Formula  Space group  System  expt.  Functional  Remark  net magnetization [Bohr magnetons per atom]
hexagonal C2 Nb1 V1  P-6m2  -  -  PBEsol  -  0.12
monoclinic Cu1 Ni1  C2/m  -  -  revPBE  -  0.10
VTaO4  I-4m2  (100) surface, 3.9 Å film  -  PBEsol  -  0.33
L10 FePd  -  -  Fe0.5Pd0.5 (alloy, Fm-3m): saturation moment per atom = 1.586 μB  RPBE  -  1.62
trigonal Cd1 Mn1 Te2  P3m1  (11-20) slab, thickness t = 9.0 Å  -  HSE06  not the ground state  1.25
Ti3O5  Cmcm  (001) surface, 14.9 Å film  -  r²SCAN  -  0.11
cubic Ni3 Tc1  Pm-3m  -  -  PBEsol  -  0.37
trigonal Ga2 In1 Mn3 Ni6  P-3m1  (10-10) slab, thickness t = 10.8 Å  -  PBE  -  1.06
monoclinic Nb1 S6 Sn1 V1  Cm  nanosheet, 2 ML  -  r²SCAN  -  0.19
monoclinic Ni3 Pd2  C2/m  (100) slab, thickness t = 7.3 Å  -  PBEsol  -  0.57
monoclinic Fe1 Mn1 P2 S6  C2  -  -  rev-vdW-DF2  -  0.78
orthorhombic Cr1 N5 Zr4  Immm  (010) slab, thickness t = 9.0 Å  -  HSE06  -  0.31
RhCo  R-3m  (10-10) surface, 6.0 Å film  -  LDA  -  1.07
Co  -  thin film exposing the (0001) face, thickness ~12 Å, Cu replacing the outermost Co atoms  -  PBE  -  1.08
VAu4  I4/m  (110) surface, 13.8 Å film  -  PBE  -  0.48
B19 TiAu  Pmma  (110) slab, thickness t = 7.3 Å  -  RPBE  -  0.47
Heusler Ni₂MnSn  Fm-3m  (110) slab, thickness t = 8.4 Å  -  PBEsol  -  1.08
trigonal Mn1 Sb2 Ti1  P-3m1  (11-20) slab, thickness t = 4.0 Å  -  PBE  -  1.11
CdI2-type MnI₂  -  nanosheet, 3 ML  -  rev-vdW-DF2  not the ground state  1.67
MnP  Pnma  (100) surface, 10.3 Å film  -  r²SCAN  -  1.11
tetragonal Ag1 Ti2 Zn1  P4/mmm  -  -  PBE  -  0.33
HoBi  Fm-3m  (001) surface, 6.3 Å film  -  PBEsol  -  1.87
PtFe  R-3m  -  PtFe (P4/mmm): net moment = 1.7 μB/atom  PBE  -  1.60
hexagonal Fe3 Re1  P6₃/mmc  (0001) slab, thickness t = 6.1 Å  -  PBE  doubtful  0.94
thortveitite-type Mn₂V₂O₇  -  -  -  r2SCAN+rVV10  -  0.91
cubic Sr₂NiWO₆  Fm-3m  -  -  PBEsol  -  0.20
trigonal Mg1 Mn1 Mo2 N4  P-3m1  -  -  HSE03  -  0.60
cubic Co2 Fe1 Si1  Fm-3m  (110) slab, thickness t = 6.0 Å  -  LDA  -  1.17
B2 NiMn  -  (110) slab, thickness t = 6.1 Å  -  PBEsol  -  2.15
orthorhombic Co3 Pd1  Pmmm  (110) slab, thickness t = 6.2 Å  -  PBEsol  -  1.44
rhombohedral Co3 Fe2 Ni2 Pt1  R3m  -  -  PBE  -  1.49
tetragonal Co2 Fe1 Ni1 Pt4  P-4m2  -  -  LDA  -  1.02